* CrMn3Ge4 in R3, #146: DFT-PBEsol (remark: doubtful: it includes the strain energy of another functional's geometry) formation energy -0.13 eV atom⁻¹
* tetragonal PbTiO3 in P4mm: DFT-PBEsol (remark: doubtful: it relaxed to a cell whose proportions differ from the given one's by over 8%) formation energy -2.36 eV atom⁻¹ [observed: formation enthalpy = -1191 kJ/mol (single crystal, 298 K, Knudsen effusion mass spectrometry with DSC heat capacities)]
* SrMgO2 in P4/mmm, #123: MACE-MPA-0 (machine-learned potential) formation energy -2.50 eV atom⁻¹
* AgAu2 in I4/mmm: DFT-PBEsol formation energy -0.04 eV atom⁻¹
* Pb2HfZrO6 in Fm-3m, #225: DFT-PBEsol formation energy -2.58 eV atom⁻¹
* Nb2CuAl in Pmmm, #47: PET-MAD-S 1.6 (machine-learned potential) formation energy -0.12 eV atom⁻¹
* Mo2RuN3 in Cmc21, #36: MACE-MPA-0 (machine-learned potential) formation energy -0.09 eV atom⁻¹
* PtPdNi2Ge4 in Pm, #6: vdW-DF-C09 (remark: doubtful: it includes the strain energy of another functional's geometry) formation energy -0.33 eV atom⁻¹
* SiGe in R3m, #160: PET-MAD-S 1.6 (machine-learned potential) formation energy 0.01 eV atom⁻¹
* SnGeO2 in P4/nmm: MACE-MPA-0 (machine-learned potential) (remark: doubtful: it includes the strain energy of another functional's geometry) formation energy -1.24 eV atom⁻¹
* NiIrGe in P4/nmm, #129: DFT-PBE (remark: doubtful: it includes the strain energy of another functional's geometry) formation energy -0.13 eV atom⁻¹
* TaMoSSe3 in P3m1, #156: r2SCAN+rVV10 (remark: doubtful: it includes the strain energy of another functional's geometry) formation energy -0.91 eV atom⁻¹
* Ca4CCl4 in I4/mmm: DFT-r2SCAN formation energy -1.77 eV atom⁻¹
* In2GaAlSb4 in I-4, #82: PBE+D3 (remark: doubtful: it includes the strain energy of another functional's geometry) formation energy -0.14 eV atom⁻¹
* SnSSe in Cm, Cm order with 50% unlike pairs: PBE+D3(BJ) formation energy -0.44 eV atom⁻¹
* SnGe6Pb in P3m1, #156: PET-OMat-S (machine-learned potential) formation energy 0.11 eV atom⁻¹